Relaxed structures from a DFT study of interstitial K in YOF (R-3m)

They can include metastable forms and reference structures, such as a clean host or a free molecule. Learned potentials proposed many of the starting structures, and made any amorphous part.

A periodic cell (F22KO22Y22, charge +1), relaxed in r2SCAN:
67
Lattice="7.5924 -6.5752 0 -7.5924 -2.1917 6.2998 -1.8981 -7.6711 -6.2998" pbc="T T T"
F -0.007 -8.72 -5.568
Y 3.786 -13.143 -4.544
Y -1.989 -9.807 -4.438
Y 1.978 -9.819 -4.432
O 3.804 -10.956 -3.977
O -1.921 -7.663 -3.973
O 1.91 -7.664 -3.983
O -0.003 -10.964 -3.917
O 5.683 -9.869 -2.325
O -5.699 -9.85 -2.311
O -3.8 -6.572 -2.268
O -0.015 -6.587 -2.321
O -0.004 -13.176 -2.231
O -1.923 -9.851 -2.236
O 1.919 -9.852 -2.236
Y -0.082 -4.431 -1.872
Y 5.701 -7.683 -1.759
Y -3.823 -10.972 -1.715
Y -0.005 -10.958 -1.69
Y 3.807 -10.965 -1.703
Y -5.675 -7.678 -1.698
Y -1.906 -7.657 -1.706
Y 1.903 -7.649 -1.715
F -1.924 -12.063 -0.681
F 1.901 -12.055 -0.682
F -5.651 -12.033 -0.723
F -7.609 -8.796 -0.7
F -3.814 -8.779 -0.668
F 0.012 -8.754 -0.686
F 3.823 -8.744 -0.68
F -1.889 -5.473 -0.71
F 1.9 -5.533 -0.731
F -0.053 -2.159 -0.723
K 1.895 -3.29 -0.002
F -1.93 -14.274 0.677
F -3.813 -10.972 0.706
F -0.006 -10.962 0.679
F -5.711 -7.688 0.683
F -1.883 -7.662 0.666
F 5.695 -7.657 0.719
F 1.91 -7.649 0.698
F -3.774 -4.379 0.677
F -0.053 -4.408 0.715
F 3.849 -4.415 0.717
Y -1.912 -12.053 1.701
Y -7.602 -8.794 1.712
Y -3.792 -8.784 1.703
Y -0.022 -8.764 1.695
Y 3.809 -8.755 1.708
Y -5.693 -5.484 1.688
Y -1.876 -5.47 1.713
Y 1.902 -5.577 1.868
O 1.899 -9.842 2.23
O -7.619 -6.591 2.231
O -3.775 -6.59 2.234
O -1.899 -9.87 2.264
O 0.001 -6.59 2.308
O 3.8 -6.584 2.33
O -1.915 -3.282 2.321
O -5.699 -5.484 3.913
O -3.777 -8.779 3.971
O -0.007 -8.76 3.965
O -1.885 -5.49 3.979
Y -3.709 -6.635 4.436
Y -5.702 -3.192 4.429
Y -0.017 -6.591 4.589
F -1.902 -7.692 5.579

A periodic cell (F22KO22Y22, charge -1), relaxed in r2SCAN:
67
Lattice="7.5924 -6.5752 0 -7.5924 -2.1917 6.2998 -1.8981 -7.6711 -6.2998" pbc="T T T"
F -0.002 -8.706 -5.59
Y 3.826 -13.121 -4.569
Y -1.996 -9.82 -4.456
Y 1.962 -9.83 -4.45
O 2.019 -14.197 -4.03
O 3.806 -10.939 -3.983
O -1.903 -7.665 -3.978
O 1.907 -7.664 -3.991
O -0.006 -10.908 -3.915
O 5.68 -9.887 -2.319
O -3.792 -6.566 -2.274
O -0.012 -6.586 -2.311
O -0.003 -13.041 -2.189
O -5.583 -9.901 -2.246
O -1.927 -9.837 -2.242
O 1.933 -9.844 -2.246
Y -0.069 -4.421 -1.852
Y -5.762 -7.718 -1.774
Y -3.787 -11.003 -1.711
Y 3.796 -10.978 -1.699
Y -0.005 -10.918 -1.691
Y -1.927 -7.659 -1.697
Y 5.661 -7.705 -1.734
Y 1.9 -7.649 -1.725
F -5.628 -12.052 -0.699
F -1.93 -12.056 -0.663
F 1.916 -12.048 -0.678
F -3.802 -8.763 -0.658
F 3.805 -8.755 -0.668
F 0.011 -8.737 -0.678
F -1.889 -5.481 -0.713
F 1.897 -5.546 -0.707
F -0.069 -2.185 -0.714
F -7.609 -8.768 -0.626
K 1.896 -3.29 -0.002
F 1.909 -7.678 0.624
F -1.911 -14.263 0.665
F -3.813 -10.963 0.709
F -0.021 -10.969 0.677
F -5.711 -7.706 0.674
F -1.895 -7.679 0.657
F 5.705 -7.666 0.704
F -3.768 -4.385 0.661
F -0.077 -4.385 0.69
F 3.866 -4.388 0.706
Y -1.902 -12.04 1.697
Y -7.599 -8.793 1.723
Y -3.771 -8.783 1.694
Y -5.694 -5.526 1.689
Y -1.912 -5.439 1.708
Y 0.064 -8.724 1.771
Y 3.72 -8.71 1.788
Y 1.901 -5.706 1.907
O 1.897 -9.978 2.187
O -7.632 -6.599 2.243
O -3.771 -6.605 2.239
O -0.114 -6.539 2.242
O -1.908 -9.877 2.27
O -1.918 -3.272 2.319
O -5.693 -5.539 3.912
O -3.796 -8.777 3.975
O -0.125 -8.819 4.024
O -1.882 -5.5 3.98
Y -5.701 -3.066 4.39
Y -3.702 -6.622 4.453
Y 0.072 -6.637 4.509
F -1.912 -7.684 5.594

A periodic cell (F22KO22Y22, charge -3), relaxed in r2SCAN with forces of up to 0.12 eV/Å left:
67
Lattice="7.5924 -6.5752 0 -7.5924 -2.1917 6.2998 -1.8981 -7.6711 -6.2998" pbc="T T T"
F 0.082 -8.716 -5.603
Y 3.801 -13.257 -4.474
Y 1.99 -9.807 -4.455
Y -2.138 -9.764 -4.41
O -1.788 -7.601 -4.081
O 3.793 -10.965 -3.982
O 1.928 -7.659 -3.974
O 0.052 -10.954 -3.92
O -5.779 -9.89 -2.258
O 5.693 -9.86 -2.321
O -0.034 -6.591 -2.327
O 0 -13.194 -2.244
O -1.791 -9.928 -2.2
O 1.925 -9.846 -2.239
O 3.683 -6.65 -2.224
O -3.801 -6.448 -2.214
Y -3.807 -10.835 -1.772
Y -5.592 -7.722 -1.76
Y -2.006 -7.733 -1.814
Y -0.097 -4.444 -1.848
Y 0.03 -11.008 -1.697
Y 3.824 -10.907 -1.682
Y 1.837 -7.667 -1.68
F -1.881 -12.063 -0.654
F 1.89 -12.057 -0.678
F -5.631 -12.047 -0.715
F -7.614 -8.785 -0.693
F 0.006 -8.765 -0.656
F 3.818 -8.757 -0.659
F -1.887 -5.47 -0.696
F 1.82 -5.533 -0.701
F -0.071 -2.147 -0.684
F -3.803 -8.766 -0.581
K 1.895 -3.29 -0.001
F -1.894 -7.677 0.578
F 5.666 -7.651 0.614
F -1.924 -14.261 0.655
F -3.814 -10.973 0.693
F 0.003 -10.958 0.678
F -5.705 -7.678 0.651
F 1.913 -7.658 0.69
F -3.818 -4.379 0.651
F -0.068 -4.4 0.71
F 3.863 -4.43 0.686
Y -1.931 -12.111 1.679
Y -7.535 -8.775 1.677
Y -5.728 -5.433 1.694
Y -3.693 -8.708 1.81
Y -0.107 -8.721 1.757
Y 3.884 -8.724 1.77
Y -1.891 -5.608 1.77
Y 1.906 -5.524 1.85
O -1.899 -9.995 2.21
O 1.894 -9.823 2.242
O -7.623 -6.596 2.235
O -3.908 -6.513 2.198
O 0.08 -6.553 2.255
O 3.724 -6.537 2.285
O -1.961 -3.427 2.256
O -5.754 -5.487 3.917
O 0.068 -8.811 4.012
O -1.839 -5.345 4.041
Y -3.562 -6.679 4.407
Y -5.706 -3.248 4.448
Y -1.907 -9.759 4.471
Y -0.092 -6.624 4.527
F -1.876 -7.695 5.683

A periodic cell (F22KO22Y22, charge -2, atomic moments summing to 0.6 μB), relaxed in r2SCAN with forces of up to 0.18 eV/Å left:
67
Lattice="7.5924 -6.5752 0 -7.5924 -2.1917 6.2998 -1.8981 -7.6711 -6.2998" pbc="T T T"
F 0.051 -8.698 -5.616
Y 3.862 -13.1 -4.538
Y -2.005 -9.855 -4.461
Y 1.933 -9.801 -4.461
O 2.045 -14.222 -4.017
O 3.745 -10.919 -4.017
O -1.908 -7.736 -4.02
O 1.92 -7.652 -3.99
O -0.022 -10.912 -3.925
O 1.93 -9.854 -2.254
O 5.673 -9.8 -2.284
O 0.05 -6.653 -2.288
O 0.01 -13.028 -2.194
O -5.6 -9.934 -2.215
O -1.929 -9.841 -2.242
O -3.854 -6.609 -2.246
Y -0.145 -4.482 -1.89
Y -5.777 -7.738 -1.757
Y -3.779 -11.002 -1.689
Y 3.837 -11.002 -1.745
Y 0.001 -10.905 -1.689
Y 1.927 -7.668 -1.722
Y 5.658 -7.675 -1.719
Y -1.921 -7.617 -1.743
F -5.583 -12.117 -0.659
F -1.927 -12.058 -0.658
F 1.918 -12.033 -0.676
F -3.795 -8.78 -0.661
F 3.794 -8.751 -0.661
F 0.018 -8.749 -0.664
F 1.864 -5.563 -0.684
F -1.905 -5.499 -0.667
F -0.034 -2.105 -0.723
F -7.631 -8.761 -0.619
K 1.872 -3.301 -0.023
F -1.904 -14.255 0.636
F -1.891 -7.682 0.647
F 1.92 -7.686 0.635
F -3.805 -10.958 0.713
F -0.029 -10.96 0.675
F -5.695 -7.707 0.659
F 5.69 -7.683 0.696
F 3.818 -4.455 0.721
F -3.759 -4.372 0.658
F -0.135 -4.33 0.651
Y -1.9 -12.089 1.735
Y -3.77 -8.788 1.692
Y -5.668 -5.515 1.686
Y -1.913 -5.436 1.711
Y -7.644 -8.763 1.756
Y 0.05 -8.719 1.755
Y 3.714 -8.717 1.803
Y 1.939 -5.714 1.902
O 1.881 -9.968 2.191
O -7.554 -6.557 2.2
O -3.751 -6.608 2.237
O -0.098 -6.513 2.213
O -1.907 -9.871 2.269
O -1.934 -3.274 2.342
O -5.665 -5.532 3.909
O -3.792 -8.758 3.984
O -0.143 -8.781 4.005
O -1.872 -5.502 3.975
Y -5.731 -3.061 4.393
Y -3.706 -6.609 4.458
Y 0.087 -6.617 4.491
F -1.907 -7.661 5.615

A periodic cell (F22KO22Y22, atomic moments summing to 0.7 μB), relaxed in r2SCAN with forces of up to 0.12 eV/Å left:
67
Lattice="7.5924 -6.5752 0 -7.5924 -2.1917 6.2998 -1.8981 -7.6711 -6.2998" pbc="T T T"
F -0.006 -8.717 -5.573
Y 3.81 -13.131 -4.559
Y -1.987 -9.817 -4.45
Y 1.967 -9.827 -4.443
O 1.976 -14.223 -3.999
O 3.804 -10.948 -3.981
O -1.912 -7.664 -3.977
O 1.907 -7.665 -3.988
O -0.003 -10.944 -3.913
O -5.625 -9.88 -2.28
O 5.682 -9.877 -2.321
O -3.797 -6.57 -2.268
O -0.013 -6.586 -2.314
O -0.002 -13.1 -2.204
O -1.925 -9.845 -2.244
O 1.926 -9.848 -2.244
Y -0.073 -4.424 -1.86
Y -3.801 -10.989 -1.712
Y 3.801 -10.97 -1.702
Y -0.005 -10.939 -1.691
Y -5.716 -7.699 -1.736
Y -1.915 -7.659 -1.704
Y 1.901 -7.65 -1.722
Y 5.676 -7.695 -1.744
F -1.927 -12.06 -0.673
F 1.91 -12.051 -0.681
F -5.643 -12.039 -0.711
F -7.608 -8.784 -0.657
F -3.807 -8.77 -0.665
F 3.811 -8.75 -0.672
F 0.01 -8.745 -0.68
F -1.887 -5.474 -0.71
F 1.901 -5.534 -0.727
F -0.059 -2.171 -0.718
K 1.896 -3.29 -0.001
F -1.917 -14.267 0.669
F -3.813 -10.968 0.707
F -0.016 -10.966 0.678
F -5.709 -7.697 0.676
F -1.89 -7.672 0.662
F 1.908 -7.661 0.654
F 5.7 -7.663 0.709
F -3.771 -4.381 0.67
F -0.058 -4.401 0.706
F 3.853 -4.406 0.714
Y -1.907 -12.048 1.699
Y -7.6 -8.793 1.718
Y -3.784 -8.784 1.701
Y 0.018 -8.744 1.734
Y 3.765 -8.732 1.748
Y -5.693 -5.504 1.688
Y -1.897 -5.454 1.709
Y 1.9 -5.652 1.892
O 1.896 -9.918 2.201
O -7.624 -6.594 2.241
O -3.774 -6.597 2.24
O -1.902 -9.872 2.265
O -0.073 -6.562 2.277
O -1.917 -3.276 2.316
O -5.696 -5.5 3.91
O -3.787 -8.778 3.974
O -0.082 -8.794 3.996
O -1.884 -5.496 3.981
Y -3.712 -6.625 4.447
Y -5.701 -3.119 4.405
Y 0.027 -6.614 4.549
F -1.908 -7.683 5.588

A periodic cell (F22KO22Y22, charge -3), relaxed in r2SCAN with forces of up to 0.14 eV/Å left:
67
Lattice="7.5924 -6.5752 0 -7.5924 -2.1917 6.2998 -1.8981 -7.6711 -6.2998" pbc="T T T"
F -0.027 -8.806 -5.619
Y 1.88 -9.933 -4.612
Y 3.805 -13.269 -4.514
Y -1.993 -9.796 -4.507
O 3.808 -10.988 -4.052
O 1.879 -7.806 -4.1
O -1.805 -7.616 -4.068
O -0.043 -10.975 -4.037
O 1.911 -9.909 -2.367
O -0.038 -13.19 -2.299
O 5.724 -9.877 -2.34
O -0.163 -6.618 -2.274
O -5.8 -9.923 -2.17
O -1.815 -9.936 -2.245
O 3.879 -6.642 -2.21
O -3.801 -6.472 -2.248
Y 1.835 -7.448 -1.893
Y -0.023 -11.044 -1.826
Y 3.889 -10.957 -1.835
Y -3.809 -10.88 -1.764
Y -2.019 -7.756 -1.785
Y -5.607 -7.722 -1.788
Y 0.062 -4.461 -1.791
Y 5.696 -7.72 -1.715
F -5.681 -12.079 -0.664
F -1.906 -12.067 -0.702
F 1.841 -12.128 -0.673
F 3.91 -8.804 -0.655
F -0.037 -8.725 -0.715
F -1.91 -5.47 -0.69
F -3.802 -8.77 -0.59
F -7.618 -8.745 -0.647
F 1.874 -5.481 -0.635
F -0.057 -2.219 -0.646
K 1.928 -9.848 0.044
F -5.67 -7.683 0.616
F 5.693 -7.661 0.638
F -1.914 -14.232 0.666
F -3.786 -10.966 0.656
F -0.116 -10.92 0.668
F -1.896 -7.693 0.683
F 1.862 -7.594 0.693
F -3.767 -4.468 0.73
F -0.005 -4.429 0.651
F 3.756 -4.41 0.669
Y -1.941 -12.029 1.687
Y -1.876 -5.506 1.719
Y 1.836 -5.482 1.733
Y -7.514 -8.704 1.753
Y -3.903 -8.733 1.817
Y -0.101 -8.744 1.845
Y -5.676 -5.712 1.909
Y -3.603 -2.083 1.929
O -7.702 -6.512 2.222
O -1.943 -9.852 2.32
O -3.676 -6.574 2.298
O -0.025 -6.6 2.333
O 3.685 -6.491 2.26
O -1.87 -3.413 2.262
O 1.823 -9.847 2.405
O -1.906 -5.483 4.035
O -0.067 -8.741 4.07
O -5.7 -5.401 4.121
Y -3.848 -6.624 4.558
Y -0.047 -6.559 4.622
Y -5.754 -3.277 4.628
F -1.923 -7.667 5.667

A periodic cell (F44KO44Y44, charge +1), relaxed in r2SCAN:
133
Lattice="-1.8981 -1.0959 12.5995 -11.3886 2.1917 -6.2998 3.7962 -10.9587 -6.2998" pbc="T T T"
O -7.592 -8.769 -10.32
O -7.591 -4.382 -8.688
O -5.679 -7.686 -8.631
Y -5.601 -5.534 -8.167
Y -7.597 -8.769 -8.047
Y -3.785 -8.769 -8.038
F -1.905 -9.855 -6.983
F -7.592 -6.631 -7.028
F -3.799 -6.571 -7.015
F -9.538 -3.254 -7.024
K -7.591 -4.382 -6.3
F -7.596 -8.756 -5.589
F -0.015 -8.77 -5.629
F -3.807 -8.749 -5.618
F -9.544 -5.507 -5.576
F -5.643 -5.509 -5.576
F -1.92 -5.474 -5.619
F -7.591 -2.134 -5.568
F -9.479 1.073 -5.614
Y -5.689 -9.868 -4.56
Y -1.898 -9.855 -4.569
Y 1.888 -9.889 -4.6
Y -3.794 -6.579 -4.553
Y -0.031 -6.565 -4.599
Y -7.586 0.006 -4.553
Y -7.594 -6.681 -4.432
Y -9.581 -3.23 -4.432
Y -5.6 -3.231 -4.434
O 1.872 -7.682 -4.063
O -5.688 -7.688 -3.968
O -1.906 -7.671 -4.014
O -3.775 -4.378 -3.97
O -9.504 -1.077 -3.968
O -5.676 -1.078 -3.969
O -7.592 -4.384 -3.911
O -5.688 -9.871 -2.283
O -1.895 -9.862 -2.296
O 1.882 -9.877 -2.331
O -3.791 -6.578 -2.277
O -0.02 -6.577 -2.329
O -1.888 -3.284 -2.286
O -11.398 0.009 -2.284
O -7.591 0.005 -2.28
O -3.787 0.009 -2.279
O -7.591 -6.605 -2.234
O -9.514 -3.268 -2.235
O -5.667 -3.272 -2.237
Y 1.805 -7.724 -1.866
Y -9.514 -7.689 -1.701
Y -5.671 -7.691 -1.698
Y -1.903 -7.676 -1.735
Y -7.59 -4.381 -1.691
Y -3.764 -4.39 -1.701
Y 0 -4.377 -1.747
Y -9.498 -1.06 -1.701
Y -5.682 -1.066 -1.7
Y -1.896 -1.1 -1.731
F -7.59 -8.791 -0.677
F -3.779 -8.776 -0.681
F 0.004 -8.766 -0.711
F -9.494 -5.478 -0.69
F -5.685 -5.479 -0.683
F -1.875 -5.48 -0.681
F -7.59 -2.183 -0.684
F -3.78 -2.186 -0.671
F 0.013 -2.206 -0.683
F -9.5 1.122 -0.686
F 0.001 -10.945 0.687
F -9.491 -7.676 0.684
F -5.675 -7.683 0.677
F -1.879 -7.672 0.688
F -7.587 -4.38 0.69
F -3.781 -4.386 0.686
F 0.005 -4.385 0.714
F -9.491 -1.07 0.678
F -5.69 -1.088 0.683
F -1.889 -1.1 0.683
Y -7.583 -8.799 1.701
Y -3.789 -8.771 1.735
Y -9.491 -5.478 1.692
Y -5.667 -5.472 1.701
Y -1.904 -5.476 1.744
Y -11.41 -2.168 1.698
Y -7.567 -2.17 1.701
Y -3.79 -2.189 1.732
Y -0.009 -2.186 1.738
Y -0.007 -8.767 1.75
O -7.566 -6.591 2.235
O -9.49 -3.254 2.235
O -5.683 -9.868 2.283
O -1.897 -9.862 2.294
O 1.888 -9.88 2.331
O -3.786 -6.579 2.28
O -0.019 -6.569 2.333
O -5.686 -3.284 2.276
O -1.899 -3.286 2.295
O -11.393 0.012 2.284
O -7.588 0.011 2.28
O -3.803 -0.005 2.28
O -3.794 -8.765 4.005
O -0.007 -8.766 4.024
O -5.674 -5.482 3.968
O -1.907 -5.472 4.02
O -11.393 -2.171 3.968
O -7.58 -2.17 3.969
O -3.796 -2.189 4.006
Y -9.487 -3.179 4.432
Y -5.685 -3.283 4.55
Y -1.903 -9.862 4.568
Y -3.789 -6.574 4.557
Y -0.026 -6.579 4.599
Y -1.904 -3.28 4.565
Y -11.392 0.009 4.561
Y -7.581 0.01 4.562
Y -3.806 -0.01 4.559
F -0.003 -10.963 5.617
F -1.911 -7.666 5.615
F -7.539 -4.352 5.574
F -3.814 -4.379 5.613
F -0.018 -4.366 5.622
F -9.485 -1.106 5.59
F -5.693 -1.106 5.613
F -1.899 -1.078 5.615
F -0.008 -6.571 6.983
F -5.697 -3.284 7.011
F -1.913 -3.274 6.98
F -7.591 -0.014 6.984
Y -3.789 -4.375 8.035
Y -5.683 -1.082 8.041
Y -1.907 -1.102 8.038
O -1.902 -5.473 8.576
O -3.797 -2.189 8.595
O -1.901 -1.104 10.32

A periodic cell (F44KO44Y44, charge -1), relaxed in r2SCAN:
133
Lattice="-1.8981 -1.0959 12.5995 -11.3886 2.1917 -6.2998 3.7962 -10.9587 -6.2998" pbc="T T T"
O -7.595 -8.768 -10.328
O -7.6 -4.392 -8.671
O -5.681 -7.679 -8.623
Y -5.605 -5.518 -8.171
Y -7.594 -8.766 -8.05
Y -3.792 -8.771 -8.045
F -1.91 -9.859 -6.98
F -7.594 -6.642 -7.012
F -3.796 -6.575 -7.019
F -9.549 -3.259 -7.009
K -7.59 -4.385 -6.298
F -7.598 -8.761 -5.591
F -3.808 -8.752 -5.631
F -0.017 -8.775 -5.638
F -9.548 -5.512 -5.579
F -5.631 -5.508 -5.595
F -1.916 -5.478 -5.629
F -7.591 -2.128 -5.585
F -9.479 1.067 -5.62
Y -5.69 -9.866 -4.552
Y -1.896 -9.852 -4.563
Y 1.884 -9.882 -4.589
Y -0.024 -6.574 -4.585
Y -3.802 -6.584 -4.549
Y -7.594 -0.001 -4.549
Y -7.611 -6.676 -4.425
Y -9.578 -3.251 -4.425
Y -5.588 -3.229 -4.428
O 1.893 -7.675 -4.084
O -5.696 -7.68 -3.982
O -1.909 -7.663 -4.026
O -3.761 -4.409 -3.983
O -9.508 -1.089 -3.976
O -5.699 -1.057 -3.982
O -7.582 -4.378 -3.928
O -5.699 -9.878 -2.278
O -1.9 -9.878 -2.29
O 1.899 -9.896 -2.319
O -3.785 -6.575 -2.268
O -0.038 -6.557 -2.317
O -1.883 -3.299 -2.273
O -11.408 0.002 -2.277
O -7.591 0.002 -2.271
O -3.783 0.017 -2.269
O -7.574 -6.619 -2.216
O -5.693 -3.289 -2.213
O -9.531 -3.249 -2.222
Y 1.795 -7.726 -1.868
Y 0.006 -4.377 -1.751
Y -9.511 -7.686 -1.705
Y -5.669 -7.69 -1.71
Y -1.9 -7.679 -1.748
Y -7.609 -4.393 -1.713
Y -3.774 -4.382 -1.716
Y -9.499 -1.058 -1.705
Y -5.68 -1.079 -1.714
Y -1.904 -1.109 -1.739
F -7.591 -8.803 -0.668
F -3.775 -8.78 -0.677
F -0.001 -8.771 -0.7
F -9.501 -5.482 -0.675
F -5.681 -5.487 -0.672
F -1.882 -5.482 -0.671
F -7.598 -2.183 -0.678
F -3.78 -2.185 -0.658
F 0.011 -2.208 -0.669
F -9.505 1.124 -0.679
F -0.002 -10.949 0.681
F -9.486 -7.68 0.678
F -5.667 -7.694 0.668
F -1.879 -7.677 0.68
F -7.584 -4.381 0.679
F -3.78 -4.384 0.682
F 0 -4.386 0.718
F -9.492 -1.062 0.67
F -5.691 -1.09 0.675
F -1.888 -1.102 0.68
Y -7.585 -8.804 1.706
Y -3.784 -8.775 1.735
Y -9.478 -5.472 1.713
Y -5.673 -5.471 1.703
Y -1.909 -5.479 1.744
Y -11.415 -2.173 1.711
Y -7.573 -2.176 1.705
Y -3.786 -2.19 1.738
Y -0.005 -2.189 1.745
Y 0 -8.765 1.764
O -7.557 -6.613 2.223
O -9.506 -3.242 2.22
O -5.675 -9.864 2.277
O -1.893 -9.869 2.288
O 1.87 -9.902 2.323
O -3.79 -6.583 2.273
O -0.039 -6.559 2.326
O -5.676 -3.275 2.264
O -1.894 -3.288 2.295
O -11.383 0.01 2.279
O -7.584 0.009 2.268
O -3.81 -0.014 2.271
O -3.802 -8.768 4.006
O -0.019 -8.781 4.037
O -5.656 -5.492 3.974
O -1.907 -5.47 4.027
O -11.387 -2.179 3.982
O -7.571 -2.153 3.975
O -3.802 -2.187 4.012
Y -9.474 -3.187 4.427
Y -5.695 -3.289 4.537
Y -1.908 -9.864 4.562
Y -3.786 -6.577 4.556
Y -0.022 -6.584 4.595
Y -1.911 -3.28 4.567
Y -11.394 0.002 4.553
Y -7.587 0.01 4.552
Y -3.804 -0.003 4.556
F -0.005 -10.966 5.626
F -1.915 -7.671 5.62
F -3.817 -4.378 5.621
F -0.029 -4.36 5.632
F -7.538 -4.349 5.575
F -9.486 -1.105 5.592
F -5.694 -1.106 5.617
F -1.9 -1.084 5.623
F -0.014 -6.568 6.973
F -5.695 -3.283 6.996
F -1.92 -3.275 6.978
F -7.593 -0.011 6.974
Y -3.8 -4.375 8.049
Y -5.688 -1.096 8.046
Y -1.904 -1.107 8.049
O -1.911 -5.479 8.569
O -3.791 -2.176 8.588
O -1.909 -1.106 10.333

A periodic cell (F44KO44Y44, charge -3), relaxed in r2SCAN:
133
Lattice="-1.8981 -1.0959 12.5995 -11.3886 2.1917 -6.2998 3.7962 -10.9587 -6.2998" pbc="T T T"
O -7.541 -8.815 -10.358
O -5.654 -7.714 -8.648
O -7.455 -4.443 -8.556
Y -7.503 -8.825 -8.153
Y -3.786 -8.785 -8.042
Y -5.646 -5.515 -8.05
F -1.907 -9.868 -6.997
F -7.433 -6.625 -6.984
F -3.79 -6.616 -6.988
F -9.499 -3.268 -6.906
F -3.8 -8.817 -5.658
F -5.646 -5.46 -5.672
F -7.572 -8.918 -5.613
F -0.031 -8.803 -5.632
F -1.913 -5.48 -5.635
F -9.539 -5.393 -5.575
F -7.595 -2.182 -5.618
F -9.461 1.06 -5.606
Y 1.9 -9.908 -4.58
Y -1.931 -9.832 -4.588
Y -7.57 -0.042 -4.573
Y -3.854 -6.54 -4.496
Y 0.047 -6.519 -4.519
Y -5.691 -3.38 -4.49
Y -9.522 -3.274 -4.534
Y -7.355 -6.443 -4.384
O -5.66 -7.816 -4.052
O 1.882 -7.782 -4.119
O -1.911 -7.691 -4.023
O -7.683 -4.286 -4.013
O -3.712 -4.339 -4.037
O -9.486 -1.091 -3.995
O -5.684 -1.1 -3.998
O 1.915 -9.927 -2.373
O -5.675 -9.876 -2.28
O -1.92 -9.913 -2.325
O -0.126 -6.613 -2.259
O -9.508 -3.291 -2.255
O -1.902 -3.301 -2.265
O -11.386 -0.031 -2.308
O -7.597 -0.009 -2.294
O -3.791 -0.005 -2.27
O -7.688 -6.643 -2.178
O -3.705 -6.633 -2.233
O -5.673 -3.187 -2.215
Y 1.896 -7.412 -1.913
Y -5.675 -7.584 -1.783
Y -3.857 -4.446 -1.786
Y 0.06 -4.43 -1.787
Y -9.525 -7.694 -1.686
Y -1.907 -7.725 -1.734
Y -7.492 -4.436 -1.748
Y -1.912 -1.162 -1.698
Y -9.481 -1.13 -1.716
Y -5.695 -1.082 -1.73
F -7.574 -8.79 -0.659
F -3.782 -8.813 -0.654
F -0.071 -8.797 -0.694
F -9.529 -5.487 -0.652
F -7.6 -2.181 -0.678
F -3.783 -2.194 -0.651
F -9.485 1.082 -0.735
F -5.666 -5.493 -0.597
F -1.907 -5.494 -0.629
F -0.008 -2.215 -0.638
K 1.96 -9.797 0.01
F -0.047 -10.99 0.707
F -9.476 -7.715 0.695
F -5.666 -7.685 0.682
F -1.902 -7.697 0.732
F -7.571 -4.395 0.674
F -3.801 -4.389 0.709
F -0.015 -4.399 0.713
F -9.507 -1.095 0.661
F -5.69 -1.103 0.666
F -1.897 -1.129 0.703
Y -7.558 -8.76 1.689
Y -3.802 -8.777 1.733
Y -5.706 -5.492 1.749
Y -1.923 -5.481 1.729
Y -7.562 -2.194 1.724
Y -3.81 -2.231 1.714
Y 0.009 -2.238 1.711
Y -9.504 1.026 1.743
Y -9.57 -5.422 1.772
Y -11.382 -2.315 1.832
Y -0.073 -8.738 1.861
O -9.389 -3.232 2.241
O -3.833 -0.035 2.25
O -5.666 -9.887 2.269
O -1.915 -9.872 2.333
O -7.568 -6.596 2.273
O -3.799 -6.592 2.305
O -0.046 -6.575 2.337
O -5.691 -3.307 2.296
O -1.905 -3.299 2.302
O -11.394 -0.047 2.347
O -7.589 -0.02 2.278
O 1.846 -9.903 2.39
O -3.799 -8.775 4.017
O -5.669 -5.484 4.025
O -1.92 -5.478 4.03
O -7.585 -2.199 4.01
O -3.818 -2.219 3.986
O -0.048 -8.754 4.067
O -11.38 -2.102 4.093
Y -9.561 -3.35 4.517
Y -3.865 -0.057 4.456
Y -1.921 -9.876 4.61
Y -3.792 -6.587 4.598
Y 0.003 -6.551 4.6
Y -5.734 -3.301 4.584
Y -1.907 -3.298 4.581
Y -11.35 0.012 4.611
Y -7.615 -0.024 4.559
F -0.024 -10.988 5.627
F -1.918 -7.678 5.632
F -7.564 -4.386 5.634
F -3.797 -4.364 5.621
F -0.026 -4.37 5.621
F -9.449 -1.089 5.64
F -5.683 -1.104 5.6
F -1.934 -1.145 5.575
F -0.022 -6.553 6.922
F -5.688 -3.25 6.986
F -1.897 -3.258 6.992
F -7.55 -0.022 6.997
Y -3.805 -4.362 8.042
Y -5.699 -1.114 8.058
Y -1.875 -1.195 8.169
O -1.985 -5.421 8.55
O -3.801 -2.187 8.634
O -1.901 -1.15 10.38
